How well do first-principles methods describe C4H14N2O6S2Zn (C2/c)?

Volume
- calculated, r²SCAN+rVV10: 9.72 Å³/atom
- expt.: 9.91 Å³/atom (296 K, diffraction)